1. HgWO4 (I41/a, tetragonal): r2SCAN (remark: without LO-TO splitting) highest Γ-point phonon frequency 896 cm-1; vs experimental value: HgWO4 (C2/c): highest zone-centre phonon = 924 cm⁻¹ (powder, Raman scattering at ambient pressure)
2. LaYNi4Ga2 (P-6m2, hexagonal): HSE06 (remark: without LO-TO splitting) highest Γ-point phonon frequency 236 cm-1
3. KScSSe (R3m): PBEsol (remark: without LO-TO splitting) highest Γ-point phonon frequency 309 cm-1
4. ScAlPAs (I41md, tetragonal): PET-MAD-S 1.6 (machine-learned potential) (remark: without LO-TO splitting) highest Γ-point phonon frequency 329 cm-1
5. Sr2CaMgCl8 (Cmmm, orthorhombic): MACE-MPA-0 (machine-learned potential) (remark: without LO-TO splitting) highest Γ-point phonon frequency 241 cm-1
6. RuPt8 (I4/mmm, tetragonal): MACE-MPA-0 (machine-learned potential) (remark: without LO-TO splitting) highest Γ-point phonon frequency 165 cm-1
7. Co6ZrSi4 (P-6m2, hexagonal): PET-OMat-S (machine-learned potential) (remark: without LO-TO splitting) highest Γ-point phonon frequency 445 cm-1
8. Mn2PtCu8 (C2/m, monoclinic): PET-OMat-S (machine-learned potential) (remark: not the ground state; without LO-TO splitting) highest Γ-point phonon frequency 244 cm-1
9. SnAl2C (R-3m, rhombohedral): PBEsol (remark: without LO-TO splitting) highest Γ-point phonon frequency 555 cm-1
10. Sb2Al3PAs4 (Imm2, orthorhombic): MACE-MPA-0 (machine-learned potential) (remark: without LO-TO splitting) highest Γ-point phonon frequency 374 cm-1
11. C7H3F2N (P21/m, monoclinic), under 4 GPa pressure: PET-OMAD-S+D3(BJ) (machine-learned potential) (remark: without LO-TO splitting) highest Γ-point phonon frequency 3176 cm-1
12. Sr2TeI2 (R-3m, rhombohedral): rVV10 (remark: without LO-TO splitting) highest Γ-point phonon frequency 150 cm-1
13. Mo2IrCo (P4/mmm, tetragonal): PBEsol (remark: without LO-TO splitting) highest Γ-point phonon frequency 235 cm-1
14. TlCuCdS2 (P2/c, monoclinic): PET-MAD-S 1.6 (machine-learned potential) (remark: without LO-TO splitting) highest Γ-point phonon frequency 397 cm-1
15. Sb3AlN2As2 (P3m1, trigonal): HSE06 (remark: without LO-TO splitting) highest Γ-point phonon frequency 738 cm-1
16. CdGeO3 (R-3c): MACE-MPA-0 (machine-learned potential) (remark: without LO-TO splitting) highest Γ-point phonon frequency 674 cm-1
17. Hg2Pb3S3Se2 (Imm2, orthorhombic): PET-OMat-S (machine-learned potential) (remark: without LO-TO splitting) highest Γ-point phonon frequency 214 cm-1
18. Ta8Mo (I4/mmm, tetragonal): r2SCAN (remark: without LO-TO splitting) highest Γ-point phonon frequency 186 cm-1
19. Co2AgPd (P21/m, monoclinic): EAM (force field) (remark: without LO-TO splitting) highest Γ-point phonon frequency 269 cm-1
20. InAl2N2Sb (P3m1, trigonal): PET-OMAD-S (machine-learned potential) (remark: without LO-TO splitting) highest Γ-point phonon frequency 667 cm-1
21. Ni3Pd3Ga2 (Pmmm): HSEsol (remark: doubtful; without LO-TO splitting) highest Γ-point phonon frequency 252 cm-1
22. CoPtNi2Cu4 (I4mm, tetragonal): PBEsol (remark: without LO-TO splitting) highest Γ-point phonon frequency 274 cm-1
23. C24H16 (P21, monoclinic), under 4 GPa pressure: CHGNet 0.3.0+D3(BJ) (machine-learned potential) (remark: doubtful: it relaxed to a cell whose proportions differ from the given one's by over 8%; without LO-TO splitting) highest Γ-point phonon frequency 3270 cm-1
24. C2H12Ga2N2 (P21/c), at 2 GPa: rVV10 (remark: without LO-TO splitting) highest Γ-point phonon frequency 3302 cm-1
25. Sc2CoAs (Amm2, orthorhombic): HSE06 (remark: without LO-TO splitting) highest Γ-point phonon frequency 275 cm-1
26. NbPt3 (Pm-3m): PET-OMat-S (machine-learned potential) (remark: without LO-TO splitting) highest Γ-point phonon frequency 158 cm-1
27. Zn2PtO4 (Cmmm, orthorhombic): PBEsol (remark: without LO-TO splitting) highest Γ-point phonon frequency 583 cm-1
28. Mg4In4Sn (Cm): PET-OMAD-S (machine-learned potential) (remark: without LO-TO splitting) highest Γ-point phonon frequency 198 cm-1
29. SmPt2Zn2 (P4/mmm, tetragonal): r2SCAN (remark: without LO-TO splitting) highest Γ-point phonon frequency 230 cm-1
30. Y2Pt4ZnAl3 (P-4m2, tetragonal): SevenNet-0 (machine-learned potential) (remark: without LO-TO splitting) highest Γ-point phonon frequency 367 cm-1
31. Ti3Rh5Al4 (Pmm2, orthorhombic): MACE-MPA-0 (machine-learned potential) (remark: without LO-TO splitting) highest Γ-point phonon frequency 344 cm-1
32. Cs2Ca2PAs (P4mm): MACE-MPA-0 (machine-learned potential) (remark: without LO-TO splitting) highest Γ-point phonon frequency 220 cm-1